Simulation summary

Within r2SCAN meta-GGA, Ga2SrSi2O8 [P21/c, monoclinic] is found to have a theoretical VBM–CBM gap of 4.77 eV.
Within HSE06 hybrid DFT, Sc2TeS2 [Fdd2] is found to have a theoretical VBM–CBM gap of 1.30 eV.
Within HSE06 hybrid DFT, VHg2TlNa2K2Se6S2 [P2, monoclinic] is found to have a theoretical VBM–CBM gap of 2.06 eV.
Within HSE06 hybrid DFT, Mg3HgO2F4 [Ibca] is found to have a theoretical VBM–CBM gap of 5.17 eV.
Within r2SCAN meta-GGA, Y4N2Te3 [C2/m, monoclinic] is found to have a theoretical VBM–CBM gap of 0.84 eV.
SnLa2SrF4 [R-3m, rhombohedral] was studied in HSE06 hybrid DFT (remark: without spin-orbit coupling), where its theoretical VBM–CBM gap equals 0.13 eV.
Within HSE06 hybrid DFT, Zr2Cu3LiO6 [C2/m, monoclinic] is found to have a theoretical VBM–CBM gap of 3.49 eV.
Within rev-vdW-DF2, SbTe [P-3m1] is found to have a theoretical VBM–CBM gap of 0.00 eV.
La2Pb2O7 [Fd-3m, cubic] was studied in HSE06 hybrid DFT, where its theoretical VBM–CBM gap equals 2.20 eV.
Pb2TeF2 [I4/mmm, tetragonal] was studied in HSE06 hybrid DFT, where its theoretical VBM–CBM gap equals 0.82 eV.
Within r2SCAN meta-GGA, GeAs [Cmce] is found to have a theoretical VBM–CBM gap of 1.20 eV. Measurements on GeAs (monoclinic layered, C2/m) find a band gap of 0.8 eV (single crystal, 77 K, scanning tunnelling spectroscopy).
LuBa3LiSi2N6 [Cc, monoclinic] was studied in HSE06 hybrid DFT, where its theoretical VBM–CBM gap equals 2.93 eV.
Cs2S [P63/mmc, hexagonal] was studied in HSE06+D3, where its theoretical VBM–CBM gap equals 3.01 eV.
AcSCl [R-3m] was studied in HSE06 hybrid DFT, where its theoretical VBM–CBM gap equals 4.35 eV.
N3H12CsSn4Cl12 [P1, triclinic] was studied in HSE06 hybrid DFT, where its theoretical VBM–CBM gap equals 3.25 eV.
Zn2Ag3KCl8 [Pmn21, orthorhombic] was studied in HSE06 hybrid DFT, where its theoretical VBM–CBM gap equals 3.89 eV.
MgB3N [Immm, orthorhombic] was studied in HSE06 hybrid DFT, where its theoretical VBM–CBM gap equals 1.02 eV.
Within r2SCAN meta-GGA, Pd3RhFe6 [C2/m, monoclinic] is found to have a theoretical VBM–CBM gap of 0.00 eV.
OsAsP [Pmn21, orthorhombic] was studied in r2SCAN meta-GGA, where its theoretical VBM–CBM gap equals 0.88 eV.
SnAl7Cu24 [Fm-3m, cubic] was studied in r2SCAN meta-GGA, where its theoretical VBM–CBM gap equals 0.00 eV.
Within HSE06 hybrid DFT, rhombohedral GaLaO3 [R-3c, rhombohedral] is found to have a theoretical VBM–CBM gap of 5.47 eV. In experiments on GaLaO3 (orthorhombic perovskite, Pnma), the band gap is 4.4 eV.
Within r2SCAN meta-GGA, Al6Co8Sr2NaGe2 [P4/mmm, tetragonal] is found to have a theoretical VBM–CBM gap of 0.00 eV.
AgCu3Al4O8 [R-3m] was studied in r2SCAN meta-GGA, where its theoretical VBM–CBM gap equals 2.04 eV.
Within HSE06 hybrid DFT, RbY2AsTe2 [P63/mmc] is found to have a theoretical VBM–CBM gap of 0.88 eV.
Within HSE06 hybrid DFT, CuBiCl4 [P21/c, monoclinic] is found to have a theoretical VBM–CBM gap of 3.14 eV.
Within HSE06 hybrid DFT, MgK2SiS4 [C2, monoclinic] is found to have a theoretical VBM–CBM gap of 4.36 eV.
Within HSE06 hybrid DFT, Zn11Na2S12 [P-4m2, tetragonal] is found to have a theoretical VBM–CBM gap of 3.20 eV.
BeCN2 [Fddd] was studied in r2SCAN meta-GGA, where its theoretical VBM–CBM gap equals 4.86 eV.
TiCa7N6 [Ibam, orthorhombic] was studied in HSE06 hybrid DFT, where its theoretical VBM–CBM gap equals 2.19 eV.
HgIn4As4Se [R3m] was studied in HSE06 hybrid DFT, where its theoretical VBM–CBM gap equals 0.30 eV.
TlAgCd2Se4 [I-42m] was studied in r2SCAN meta-GGA, where its theoretical VBM–CBM gap equals 0.17 eV.
Y11Al23Ge2N36 [P1] was studied in r2SCANh, where its theoretical VBM–CBM gap equals 2.26 eV.